In the lab, HfTaC2 (alloy, Fm-3m) shows a Young's modulus of 549 GPa (95.7% dense). We ran r2SCAN on HfTaC2 (R-3m) and found that its modulus of rigidity (G) is 220 GPa and its Young modulus is 528 GPa.
We ran r2SCAN+rVV10 on CaY₂Se₂S₂ (P2/m) and found that its modulus of rigidity (G) is 34 GPa and its Young modulus is 83 GPa.
When LiIn₂PS₂ (I4̄m2) is calculated with r2SCAN+rVV10, the modulus of rigidity (G) is 23 GPa and the Young modulus is 59 GPa.
When MgNi₄As₂ (P4₂/mnm) is calculated with r2SCAN, the modulus of rigidity (G) is 43 GPa and the Young modulus is 119 GPa.
We ran r2SCAN on L10 CrPt (P4/mmm) and found that its modulus of rigidity (G) is 130 GPa and its Young modulus is 319 GPa.
We ran r2SCAN+rVV10 on Cu₂ZnSiTe₂S₂ (P1) and found that its modulus of rigidity (G) is 33 GPa and its Young modulus is 85 GPa.
When Sr3Ga2O6 (R-3) is calculated with r2SCAN, the modulus of rigidity (G) is 41 GPa and the Young modulus is 108 GPa.
When LaAg2Zn3 (P6/mmm) is calculated with r2SCAN, the modulus of rigidity (G) is 37 GPa and the Young modulus is 97 GPa.
As measured, SiC (P63mc) has a shear modulus of 183 GPa (α (mainly 6H), ceramic, pressureless sintered with B, residual graphite, density 3.163 g/cm3, ultrasonic wave speeds) and a Young's modulus of 453 GPa (α (mainly 6H), ceramic, hot-pressed, Al-based sintering aid, ultrasonic wave speeds). When 6H-carborundum is calculated with r2SCAN, the modulus of rigidity (G) is 203 GPa and the Young modulus is 469 GPa.
We ran r2SCAN on Er4BSe3 (Cmmm) and found that its modulus of rigidity (G) is 58 GPa and its Young modulus is 143 GPa.
When SrNiF4 (Cmc21) is calculated with r2SCAN+U, the modulus of rigidity (G) is 31 GPa and the Young modulus is 82 GPa.
When α-trilithium hexahydroaluminate is calculated with r2SCAN, the modulus of rigidity (G) is 26 GPa and the Young modulus is 63 GPa.